Ir$_{7}$RhNi$_{2}$ in P3m1, #156, uniaxial strain ∥ [0001]: +3%
functional: HSE
volume: 13.6 Å³/atom

Mn$_{4}$FePd$_{3}$ in Pmmm, #47
functional: SevenNet-l3i5 (machine-learned potential)
volume: 14.4 Å³/atom

CoMn$_{3}$ in P4/nmm, #129
functional: DFT-LDA
volume: 9.9 Å³/atom

barium silicide in P4$_{3}$32, #212, (001) in-plane biaxial strain of -1.2%
functional: HSE
volume: 24.8 Å³/atom
experimental value: unstrained BaSi2 (P-3m1): volume = 25.20 Å³/atom (diffraction)

NiAuAgSn2 in P3m1
functional: GGA-PBEsol
volume: 18.9 Å³/atom

Ta2B in I4/mcm, -1.5% uniaxial strain along [100]
functional: r²SCAN
volume: 13.5 Å³/atom
experimental value: unstrained Ta2B (I4/mcm): volume = 13.56 Å³/atom (diffraction)

NbS2 in P-6m2, at 4 GPa
functional: r2SCAN+D3(BJ)
volume: 19.3 Å³/atom

HfOS in P213, +3% uniaxial strain along [001]
functional: PET-OMat-S (machine-learned potential)
volume: 15.5 Å³/atom

Hf$_{5}$Au$_{3}$ in P4/mmm, #123
functional: HSE
volume: 20.2 Å³/atom

Ti$_{2}$NbRuN$_{4}$ in P$\bar{6}$m2, #187
functional: PET-OMat-S (machine-learned potential)
volume: 10.3 Å³/atom

Sr$_{4}$SeTe$_{3}$ in Cmmm, #65
functional: GGA-PBEsol
volume: 34.6 Å³/atom

In$_{6}$GaP$_{7}$ in R3, #146
functional: HSE
volume: 24.8 Å³/atom

InB$_{3}$NP$_{3}$ in Pm, #6, under 12 GPa
functional: PET-OMat-S (machine-learned potential)
volume: 11.7 Å³/atom

Ni$_{2}$Cu$_{2}$Zn in R$\bar{3}$m, #166
functional: HSE
volume: 12.0 Å³/atom

Ca$_{2}$Cu$_{3}$Ga in R$\bar{3}$m, #166
functional: BEEF-vdW
volume: 18.9 Å³/atom

TiSn in P6$_{3}$/mmc, #194
functional: PET-OMAD-S (machine-learned potential)
volume: 26.2 Å³/atom

MnFeCo$_{6}$Ga$_{4}$ in I4/mmm, #139
functional: SevenNet-0 (machine-learned potential)
volume: 11.8 Å³/atom

Na2BrI in R-3m
functional: MACE-MPA-0 (machine-learned potential)
volume: 31.2 Å³/atom

CGe$_{13}$Si$_{2}$ in P3m1, #156, (0001) in-plane biaxial strain of -1%
functional: r²SCAN
volume: 20.8 Å³/atom

Mo$_{3}$InO$_{9}$ in P6mm, #183, uniaxial strain ∥ [0001]: +3.6%
functional: GGA-PBEsol
volume: 14.4 Å³/atom

Pd$_{8}$Zn$_{2}$P in C2/m, #12
functional: r²SCAN
volume: 14.8 Å³/atom

Ba2SeH2 in I4/mmm, -0.8% uniaxial strain along [100]
functional: PET-MAD-S 1.6 (machine-learned potential)
volume: 24.0 Å³/atom

SnGe$_{4}$C in Cm, #8, uniaxial strain ∥ [001]: -1%
functional: GGA-PBEsol
volume: 20.2 Å³/atom

Ti$_{6}$Nb$_{3}$FeRu$_{2}$ in Cmmm, #65, uniaxial strain ∥ [100]: -1.5%
functional: HSE
volume: 15.6 Å³/atom

Sr$_{3}$Li$_{4}$Si$_{2}$ in C2/m, #12
functional: PET-MAD-S 1.6 (machine-learned potential)
remark: doubtful: it relaxed to a cell whose proportions differ from the given one's by over 8%
volume: 26.1 Å³/atom

FeIr4 in C2/m, -3% biaxial strain in the (001) plane
functional: GGA-PBEsol
volume: 13.0 Å³/atom

Ca2MoO5 in C2, -2.25% biaxial strain in the (001) plane
functional: GGA-PBEsol
volume: 14.3 Å³/atom

SnCd$_{3}$Se$_{4}$ in Cmmm, #65
functional: GGA-PBEsol
volume: 23.2 Å³/atom

W2CoNi2Si4 in P3m1
functional: DFT-LDA
volume: 13.5 Å³/atom

Ca$_{2}$LaPt$_{2}$PdGa$_{3}$ in Amm2, #38
functional: HSE12
volume: 20.6 Å³/atom

SrPb$_{2}$SnTe$_{3}$S in Pm, #6, uniaxial strain ∥ [100]: +2%
functional: PET-OMAD-S (machine-learned potential)
volume: 32.3 Å³/atom

In$_{3}$Ga$_{2}$BSb$_{6}$ in P3m1, #156, (11$\bar{2}$0) in-plane biaxial strain of -1%
functional: PET-OMat-S (machine-learned potential)
volume: 30.9 Å³/atom